ordered Ge0.375Sn0.25Si0.375 in Cm, No. 8 was studied in GFN1-xTB (tight binding), where its bulk modulus K equals 74 GPa. Within PET-OMat-S (machine-learned potential), CdZnNbVO7 in P1, No. 1 is found to have a bulk modulus K of 75 GPa. Within MACE-MPA-0 (machine-learned potential), Nb2W3Mo2 in Fmm2, No. 42 is found to have a bulk modulus K of 288 GPa. Within rigid-ion Morse (force field), ordered Sn0.5Si0.5O2 in P2_1, No. 4 (remark: doubtful: it relaxed to a cell whose proportions differ from the given one's by over 8%) is found to have a bulk modulus K of 23 GPa. Within GGA-PBE, ZrSi2GeO8 in P2/m, No. 10 is found to have a bulk modulus K of 230 GPa. Within SevenNet-0+D3(BJ) (machine-learned potential), ordered Hf0.5Zr0.25Ti0.25Cl4 in P1, No. 1 is found to have a bulk modulus K of 12 GPa. Within PET-OMat-S (machine-learned potential), MgFeF4 in Cmmm, No. 65 is found to have a bulk modulus K of 92 GPa. Within PET-OMat-S+D3(BJ) (machine-learned potential), Ga2AlAsSb2 in Cmc2_1, No. 36 is found to have a bulk modulus K of 55 GPa. Within r2SCAN+D3(BJ), Sc2AlN3 in Immm is found to have a bulk modulus K of 230 GPa. ordered PtS0.5SeTe0.5 in P3m1, No. 156 was studied in PBE+D3(BJ), where its bulk modulus K equals 72 GPa. BiSb3Te6 in Pm was studied in PET-OMat-S+D3(BJ) (machine-learned potential), where its bulk modulus K equals 30 GPa. As measured, BiSb3Te6 (alloy, R-3m) has a bulk modulus of 39 GPa (ultrasonic pulse-echo). ordered PtGe0.5Si0.5 in Pmc2_1, No. 26 was studied in PET-OMAD-S (machine-learned potential), where its bulk modulus K equals 173 GPa. YSc3Al2N6 in P3m1 was studied in PET-OMat-S (machine-learned potential), where its bulk modulus K equals 199 GPa. BiSbSTe2 in C2/m was studied in PBE+D3, where its bulk modulus K equals 26 GPa. Within DFT-LDA, cubic barium titanate is found to have a bulk modulus K of 195 GPa. Experimentally, BaTiO3 (Pm-3m) has a bulk modulus of 200 GPa (cubic perovskite). MnCo in P4/mmm, No. 123 was studied in PET-OMat-S (machine-learned potential), where its bulk modulus K equals 157 GPa. Within r2SCAN meta-GGA, chalcopyrite cadmium germanium arsenide in I-42d, No. 122 is found to have a bulk modulus K of 61 GPa. When it is measured, the bulk modulus is 69.9 GPa (from the measured elastic constants of Hailing et al. 1982). Within PET-OMAD-S+D3(BJ) (machine-learned potential), ordered SnSe1.75S0.25 in P3m1, No. 156 (remark: doubtful: it relaxed to a cell whose proportions differ from the given one's by over 8%) is found to have a bulk modulus K of 47 GPa. Within MACE-MPA-0 (machine-learned potential), Si8GeC5Sn2 in Cm, No. 8 is found to have a bulk modulus K of 87 GPa. Within PET-OMat-S (machine-learned potential), Ta2PbSiGe4 in P-42m, No. 111 is found to have a bulk modulus K of 63 GPa. B3 zinc oxide was studied in GGA-PBEsol, where its bulk modulus K equals 145 GPa. As measured, ZnO (P63mc) has a bulk modulus of 139.4 GPa (adiabatic). Au3NbSe4 in P-43m was studied in GGA-PBE, where its bulk modulus K equals 31 GPa. Within PET-OMat-S (machine-learned potential), CoAl2 in P-3m1, No. 164 is found to have a bulk modulus K of 99 GPa. Ti2Ru2IrRhAl2 in I4mm, No. 107 was studied in r2SCAN meta-GGA, where its bulk modulus K equals 230 GPa.